First-principles data

compound, symmetry, system, theory, remark, result, lab value
monoclinic Zr2CoSi2, C2/m, -, r²SCAN, -, V/N 16.0 A^3/atom, -
hexagonal LaZnAl, P63mc, -, r²SCAN, -, density 5.35 g/cm3; decomposition energy (negative if stable) 17 meV atom⁻¹; cohesive energy 3.46 eV atom⁻¹; D(EF) 0.10 per eV per atom, -
orthorhombic BaW2O6, Cmcm, "temperature: 300, mass of: Ba, mass: 1.0", "Boltzmann equation in r2SCAN, with Ba's mass set to 1", "without scattering by electrons; metallic, and in good metals electrons carry most of the heat; the lattice part leaves out scattering by electrons, so may be too high", "b-axis lattice thermal conductivity at room temperature (BTE, r2SCAN) with the atomic mass of one element changed 15.14 W/mK; κL along c at room temperature (r2SCAN BTE, mass of one atomic species changed) 31.80 W/mK", -
monoclinic Na4SnO3, Cc, -, r2SCAN+rVV10, -, density 3.30 g/cm3; decomposition energy (negative if stable) -22 meV atom⁻¹; cohesive energy 3.63 eV atom⁻¹, -
triclinic calcium pyrovanadate, P-1, -, HSE, -, calculated bandgap 4.56 eV, "band gap = 2.67 eV (powder, UV-visible absorption edge)"
rhombohedral calcium magnesium oxide, R-3m, -, r2SCAN+U, -, shear modulus 90 GPa; Young's modulus E 221 GPa, -
SrAg2Si2, I4/mmm, -, r²SCAN, -, density 5.92 g/cm3; decomposition energy (negative if stable) 7 meV atom⁻¹; D(EF) 0.27 per eV per atom, "density = 5.94 g/cm³ (ThCr2Si2 type, X-ray density, X-ray diffraction)"
orthorhombic TmMn2O5, Pbam, "gap: HSE06, wavelength: 365, thickness: 500", "r2SCAN with independent particles and HSE06's gap, where absorption reaches 1 per μm", "by direct transitions alone, 0.04 eV above the indirect gap", optical absorption edge taken at α = 1 μm⁻¹ 3.05 eV, -
rhombohedral ZnIn2SnO6, R3, -, r²SCAN, -, "lattice contribution to the thermal conductivity along a at room temperature (Boltzmann transport, r2SCAN functional) 7.14 W/mK; phonon thermal conductivity along b at room temperature from r²SCAN Boltzmann transport calculations 7.14 W/mK; κL along c at room temperature (r2SCAN-BTE) 6.73 W/mK; cutoff MFP giving half of the total lattice thermal conductivity at room temperature by the BTE with the r2SCAN meta-GGA 59.0 nm; κL (avg., isotopically pure, 300 K, r2SCAN-BTE) 7.05 W/mK; 4-phonon to total scattering rate ratio for heat-carrying modes (phonon BTE, r2SCAN, 300 K) 7.9 %", -
orthorhombic HfTi2C, Cmmm, -, "Ziman's formula (on r2SCAN's electron-phonon coupling, with PBEsol's spin-orbit correction)", -, (1/ρ)(dρ/dT) of the phonon-limited resistivity at room temperature in r2SCAN with any SOC correction 0.407 % per K, -
monoclinic Zr2FeNi6, C2/m, "double counting: fixed, bands: r2scan, kelvin: 600", r2SCAN+DMFT at 600 K with a fixed double counting, -, change in resistivity ρ on lowering the assumed scattering rate from Γ to Γ/10 31 %; paramagnetic DMFT electronic thermal conductivity at 600 K 17.5 W/mK, -
Ag2BeGeO4, I-4, -, r²SCAN, -, V/N 11.8 A^3/atom, -
hexagonal SrPd3Zn2, P6/mmm, -, r²SCAN, -, heat of formation -0.68 eV atom⁻¹, -
orthorhombic Sr5In2Bi6, Pbam, -, r²SCAN, -, shear modulus 20 GPa; Young's modulus E 49 GPa, -
triclinic US2O9, P-1, -, Boltzmann equation in r2SCAN+rVV10, -, "fractional contribution of intermode tunnelling to κph at room temperature from the phonon Boltzmann equation in r2SCAN 20.90 %; κL,max/κL,min at room temperature (r2SCAN, BTE) 1.65; r2SCAN BTE phonon thermal conductivity κph in the direction of poorest heat conduction at room temperature 1.03 W/mK; mean phonon Γ/ω at room temperature (r2SCAN BTE) 4.75 %; average κ_lat (r2SCAN+vdW, 300 K) 1.33 W/mK", -
chalcopyrite copper aluminum disulfide, -, -, r2SCAN+rVV10, -, pressure derivative of the average refractive index (dn/dP) 3.11 10⁻³ per GPa; maximum stress-optic constant C 20.5 per TPa; max. AOFM for longitudinal acoustic waves 2.44 10⁻¹⁵ s³/kg; Brillouin figure (n⁷p²/ρv)_max 215.4 10⁻⁹ m² s/kg, -
orthorhombic ordered Sn0.875Ge0.125O2, Immm, -, r2SCAN's bands fitted to HSE06's (with spin-orbit coupling), -, Eg used (HSE06+SOC) 2.84 eV, -
ErMn2Si2, I4/mmm, -, "r2SCAN, Reuss's bound at 300 K", -, Reuss bulk modulus KR at room temperature (r2SCAN) 126.9 GPa, -
tetragonal NaGdCu2F8, I422, -, r2SCAN+U, the magnetic order is undecided, maximum local magnetic moment 6.87 μ_B; saturation magnetisation μ_0M_s 0.39 T; energy of the lowest non-ferromagnetic order relative to the ferromagnetic state -2 meV per magnetic atom, -
indium arsenide, -, "gap: own, wavelength: 193, period: 100, width: 30, height: 150", "Meep, on r2SCAN+rVV10", -, wire-grid PER at 193 nm 16.1 dB; wire-grid polarizer transmittance at 193 nm 32 %, -
monoclinic Ti2O(PO4)2, C2/m, -, HSE, -, "κph at room temperature along the most thermally conductive direction, from the BTE at the HSE06 level 8.08 W/mK", -
triclinic AgNi2TeO6, P1, -, r2SCAN+U, -, Debye sound velocity 3.21 km/s; maximum speed of sound in any direction 6.47 km/s; slowest speed of sound in any crystal direction 2.35 km/s; polycrystalline acoustic impedance 38.7 MRayl; minimum lattice thermal conductivity at room temperature (Cahill model) 1.09 W/mK, -
rhombohedral ZnInSbTe, R3m, -, HSE06+D3, -, calculated smallest direct gap 1.16 eV; density 5.82 g/cm3; decomposition energy (negative if stable) 45 meV atom⁻¹, -
trigonal Th2N2Se, P-3m1, "temperature: 300, mass of: N, mass: 42.0", "Boltzmann equation in r2SCAN, with N's mass set to 42", -, "relative coherence contribution to the lattice thermal conductivity at room temperature (BTE, r2SCAN, one element's mass changed) 0.74 %; four-phonon scattering fraction for heat-carrying modes at room temperature from the Boltzmann transport equation with r2SCAN and an altered atomic mass for one element 3.3 %; phonon MFP at 50% κL accumulation at room temperature from the r2SCAN BTE with the atomic mass of one element modified 47.0 nm; lattice thermal conductivity along the a axis at room temperature from the Boltzmann transport equation in r2SCAN with the atomic mass of one element changed 11.48 W/mK; b-axis lattice thermal conductivity at room temperature (BTE, r2SCAN) with the atomic mass of one element changed 11.48 W/mK; κL along c at room temperature (r2SCAN BTE, mass of one atomic species changed) 5.40 W/mK", -
monoclinic Hf2TiO6(110) surface, C2/c, -, r²SCAN, -, E_surf 1.26 J/m^2, -
monoclinic rubidium ozonide, P21/c, -, r2SCAN+U, -, density 3.13 g/cm3; decomposition energy (negative if stable) 0 meV atom⁻¹, -
orthorhombic LiDyO2, Pnma, -, r2SCAN0, -, optical dielectric constant 3.25; frequency of the lowest Γ-point optical mode 60 cm-1; frequency of the highest optical mode at the Γ point (LO–TO splitting included) 732 cm-1, -
orthorhombic MgTi4N2(130) surface, Cmcm, -, r²SCAN, -, electron work function 3.74 eV, -
Y3InTe2, Immm, -, r2SCAN+rVV10, -, heat of formation -1.27 eV atom⁻¹, -
cubic TiV4W, F-43m, -, r²SCAN, -, shear modulus 34 GPa; Young's modulus E 98 GPa, -
delafossite LaCuO2, R-3m, -, r²SCAN, -, r2SCAN electronic dielectric constant 4.57, -
tetragonal Sc4TiN5, I4/m, spin-orbit: if heavy, linear response in r2SCAN, -, total EPC strength 0.34, -